Hf4NbN5 (I4/m) by r2SCAN meta-GGA → ΔHf -1.8 eV per atom
Sr2HfS4 (No. 61) by r2SCAN meta-GGA → ΔHf -2.2 eV per atom
Ta3GeN (No. 63) by r2SCAN meta-GGA → ΔHf -0.7 eV per atom
CdAs2O6 (No. 162) by r2SCAN+rVV10 → ΔHf -1.5 eV per atom
Mg2ZnSeS2 (No. 36) by r2SCAN+rVV10 → ΔHf -1.4 eV per atom
Ba4Bi3MgO12 (No. 229) by HSE06 hybrid DFT → ΔHf -1.9 eV per atom
Cu4Rh3Sb(SO4)8 (C2/m) by HSE06 hybrid DFT → ΔHf -1.1 eV per atom
BiTa3O9 (No. 62) by HSE06 hybrid DFT → ΔHf -2.6 eV per atom
Y5P4Se (No. 71) by r2SCAN meta-GGA → ΔHf -2.0 eV per atom
Hg4TeSeS2 (No. 121) by r2SCAN+rVV10 → ΔHf -0.2 eV per atom
Hg2CdTe2S (No. 9) by r2SCAN+rVV10 → ΔHf -0.3 eV per atom
MgS2O7 (No. 19) by r2SCAN meta-GGA → ΔHf -1.8 eV per atom
Cs3SrEu4Mo8O32 (No. 22) by r2SCAN meta-GGA → ΔHf -2.6 eV per atom
Ti3AuN (Pm-3m) by DFT (PBEsol) → ΔHf -1.1 eV per atom
WS2 (No. 160) by HSE06+D3 → ΔHf -0.9 eV per atom [expt.: WS2 (P63/mmc): formation enthalpy -259.4 kJ/mol (thermochemical tables)]
MgCuSn3 (No. 65) by r2SCAN meta-GGA → ΔHf 0.1 eV per atom